At the r2SCAN+D3(BJ) level, monoclinic vanadium nickel telluride VNi₂Te₆ (C2/m) (pressure: 6 GPa) shows a volume of 22.3 Å³ per atom.

According to rVV10, cubic Kr (Fm-3m) (pressure: 4 GPa) has an isotropic Poisson ratio (VRH) of 0.330.

According to HSE06, α-PbO2-type SnO₂ (Pbcn) (-1.2% uniaxial strain parallel to [001]) has a computed bandgap of 3.25 eV. When SnO2 (Pbcn) is measured, the band gap is 3.74 eV (film, optical transmission).

At the HSE06 level, NaNCO (R3m) shows a computed min. direct gap of 6.103 eV and a directionally averaged hole effective mass (harmonic mean) of 2.499 m_e.

At the HSE06+D3 level, monoclinic Sb₄As₂TeS₃ (Cm) shows a lattice parameter a of 11.01 angstrom, a lattice constant b of 3.998 angstrom, a c-axis lattice parameter of 12.73 angstrom, a mass per unit volume of 5.556 g/cc, a mean nearest-neighbour (NN) spacing of 2.501 angstrom and a β (conventional cell) of 113.3 degrees.

According to HSE06+D3(BJ), rhombohedral technetium fluoride TcF₆ (R-3) (remark: doubtful: a missing or small moment may come from starting with too little spin, or none) has a computed bandgap of 0.00 eV.

According to PBEsol, orthorhombic intermetallic Hf₄Mn (Ibam) has a D(E) averaged from about 0.2 eV below to about 0.2 eV above EF of 1.175 states/eV per atom, a spin polarization near EF of -7.47 % and a largest local magnetic moment (spin contribution) of 0.765 μB.

At the PBEsol level, orthorhombic Bi₂S₂Se (Immm) shows a Debye temperature derived from elastic moduli of 153.1 K.

According to HISS, orthorhombic intermetallic MnAuNiAl (Pmmm) (keeping the MnRhNiAl lattice) (remark: doubtful: it relaxed to a cell whose proportions differ from the given one's by over 8%) has a D(E) averaged from about 0.2 eV below to about 0.2 eV above EF of 0.213 states/eV per atom, a spin polarization near EF of 0.86 % and a largest local magnetic moment (spin contribution) of 4.247 μB.

At the HSE06 level, trigonal In₃AlP₃As (P3m1) (biaxially strained by -1.5% in the (0001) plane) shows a strain component in the direction normal to (0001) of 0.794 %.

At the HSE06 level, cubic intermetallic MoCr₄Ga (F-43m) shows a D(E) averaged from about 0.2 eV below to about 0.2 eV above EF of 0.399 states/eV per atom, a Voigt–Reuss–Hill shear modulus of 107.4 GPa, an E_Hill of 282.6 GPa, an elastic tensor component C11 of 368.8 GPa, an elastic tensor component C12 of 198.4 GPa and an elastic tensor component C44 of 125.4 GPa.

According to PBEsol, CsMgZn3As3 (Pmm2) has an absorption index k at 193 nm of 1.984.

At the PBEsol0 level, trigonal In₇GaTe₃Se₅ (P3m1) shows a computed bandgap of 1.18 eV.

According to r2SCAN, rhombohedral intermetallic Ni₂AuSn₄ (R-3m) (biaxially strained by +2.4% in the (11-20) plane) has a volume of 20.3 Å³ per atom.

At the r2SCAN level, rhombohedral sodium mercury manganese chloride Na₂HgMnCl₆ (R3) (ferromagnetic configuration) shows a lattice parameter a of 6.787 angstrom, a c-axis lattice parameter of 17.95 angstrom, a mass per unit volume of 3.577 g/cc and a mean nearest-neighbour (NN) spacing of 2.586 angstrom.

According to WC, NiPt3Te4 (Fmmm) (+1% biaxial strain in the (001) plane) has a computed bandgap of 0.00 eV.

At the BEEF-vdW level, tetragonal neptunium rhodium germanide NpRh₂Ge₂ (I4/mmm) (+4.5% uniaxial strain parallel to [001]) (remark: doubtful: the cells may be in different spin or electronic states, so their differences needn't come from the stated change) shows a net magnetic moment μ of 0.91 μ_B/atom.

According to HSE06, trigonal intermetallic Nb₂Ti₃Mo₄ (P-3m1) has a volume of 16.2 Å³ per atom.

At the rVV10 level, 2H-NbSe₂ shows an isotropic Poisson ratio (VRH) of 0.321.

At the HSE06 level, SrTaNO2 (Pmc21) (+1% uniaxial strain along [010]) shows a computed bandgap of 2.31 eV. Experimentally, unstrained SrTaNO2 (alloy, I4/mcm) has a band gap of 2.16 eV (diffuse reflectance).

At the PBEsol level, tetragonal nickel zinc arsenide Ni₉ZnAs₂ (P4/mmm) shows a lowest optical-branch frequency at the BZ center (negative for an imaginary mode) of 92.27 cm-1.

At the LDA level, trigonal In₂Al₄As₃P₃ (P3m1) shows a directionally averaged hole effective mass (harmonic mean) of 0.229 m_e.

According to r2SCAN, tetragonal Cs₂TeO₄ (I4/mmm) has a Debye temperature derived from elastic moduli of 292.6 K.

At the r2SCAN level, tetragonal intermetallic Y₃CoZn₂ (P4/mmm) (pressure: 3 GPa) shows a net magnetic moment μ of 0.09 μ_B/atom.